1. NbBO4 (No. 141): DFT-r2SCAN atomic volume 8.9 Å³ per atom [expt.: volume = 8.81 Å³/atom (diffraction)]